First-principles data

As measured, unstrained C (diamond, Fd-3m) has a band gap of 5.47 eV. With evGW0@r2SCAN, we obtain for diamond (C) (shear strain of +3.38% between the [001] and [110] directions) a theoretical band gap of 5.66 eV.